Simulation summary

We ran GGA-PBEsol on MnHgS₂ in P3m1, #156 (constrained to the CdHgS₂ lattice) and found that its largest single-site spin moment (m_max) is 4.323 Bohr magnetons.

We ran GGA-PBE on perovskite yttrium chromite (biaxially strained by -0.5% in the (001) plane) (remark: not the ground state) and found that its largest single-site spin moment (m_max) is 2.756 Bohr magnetons, its elastic strain energy is 0.640 meV per atom and its average in-plane stress (tensile positive) is -1.604 GPa. Experiment gives unstrained YCrO3 (orthorhombic perovskite, Pnma) an ordered moment of 3 μB (for Cr, neutron diffraction).

We ran LDA (VWN) on CdMnTe₂ in Cm, #8 and found that its largest single-site spin moment (m_max) is 4.094 Bohr magnetons.

When Na2Mn2Nb4O13 in C2/m is calculated with r²SCAN, the largest single-site spin moment (m_max) is 4.490 Bohr magnetons.

When perovskite rubidium manganese trifluoride in Pm3̄m, #221 (biaxially strained by +0.8% in the (001) plane) is calculated with r²SCAN, the largest single-site spin moment (m_max) is 4.580 Bohr magnetons, the elastic strain energy is 0.586 meV per atom and the average in-plane stress (tensile positive) is 1.067 GPa.

We ran mBJ on LiNbO3-type manganese(II) titanate and found that its largest single-site spin moment (m_max) is 4.441 Bohr magnetons. Experimentally, MnTiO3 (R3c) has an ordered moment of 3.9 μB (for Mn, at 2 K, by neutron diffraction).

When Na₂MnV₃O₈ in R3c, #161 is calculated with PBE+U, the largest single-site spin moment (m_max) is 4.580 Bohr magnetons.

We ran r²SCAN on Cs2K4Co2O5 in P42/mnm and found that its largest single-site spin moment (m_max) is 2.440 Bohr magnetons.

We ran r²SCAN on CoAl2O4 in Fd-3m (on the lattice of CoNi2O4) and found that its largest single-site spin moment (m_max) is 2.456 Bohr magnetons. Experimentally, unstrained CoAl2O4 (spinel, Fd-3m) has an ordered moment of 1.9 μB (for Co, 3 K, neutron powder diffraction).

When BeMnSeS in Pmm2, #25 is calculated with DFT-LDA (remark: not the ground state), the largest single-site spin moment (m_max) is 4.031 Bohr magnetons.

We ran GGA-PBE on VNbO₄ in P4̄m2, #115 (remark: doubtful) and found that its largest single-site spin moment (m_max) is 1.729 Bohr magnetons.

We ran PBE+U on GdCrGe3 in P63/mmc and found that its largest single-site spin moment (m_max) is 6.940 Bohr magnetons.

We ran r²SCAN on CsRb₂FeO₃ in C2/m, #12 and found that its largest single-site spin moment (m_max) is 3.890 Bohr magnetons.

We ran r²SCAN on CsRbCr2F10 in P21 and found that its largest single-site spin moment (m_max) is 1.970 Bohr magnetons.

When K₂MnSi₂O₆ in C222₁, #20 is calculated with r²SCAN, the largest single-site spin moment (m_max) is 4.470 Bohr magnetons.

We ran revTPSS on a 2D slab of MnBi₂S₄ (isotropic in-plane strain of +1%) and found that its largest single-site spin moment (m_max) is 4.284 Bohr magnetons.

We ran r²SCAN on Ba₃VO₄F in I4/mcm, #140 and found that its largest single-site spin moment (m_max) is 1.730 Bohr magnetons.

We ran rev-vdW-DF2 on MnGeCl₆ in R3, #146 and found that its largest single-site spin moment (m_max) is 4.369 Bohr magnetons.

We ran vdW-DF-cx on HfVO₄ in P4̄m2, #115 (constrained to the HfSnO₄ lattice) and found that its largest single-site spin moment (m_max) is 1.042 Bohr magnetons.

We ran r²SCAN on Pr₂O₃ (praseodymium sesquioxide) in P3̄m1, #164 and found that its largest single-site spin moment (m_max) is 1.849 Bohr magnetons.

We ran r²SCAN on MgVOF₃ in C222₁, #20 and found that its largest single-site spin moment (m_max) is 1.920 Bohr magnetons.

We ran GGA-PBEsol on FePb2TaO6 in Pmma (remark: not the ground state) and found that its largest single-site spin moment (m_max) is 3.574 Bohr magnetons and its relative energy vs. C2/m ordering is 14.26 meV per atom. In experiments on FePb2TaO6 (alloy, R3m), the ordered moment is 3.08 μB (for Fe, 10 K, neutron powder diffraction).

When MnO₂ (manganese dioxide) in Pa3̄, #205 (antiferromagnetic order between adjacent (001) planes) is calculated with PBE+U, the largest single-site spin moment (m_max) is 3.012 Bohr magnetons. Measurements on MnO2 (P42/mnm) find an ordered moment of 2.34 μB (for Mn).

We ran r²SCAN on Ca₃Mn₂CrO₈ in P2₁, #4 and found that its largest single-site spin moment (m_max) is 3.700 Bohr magnetons.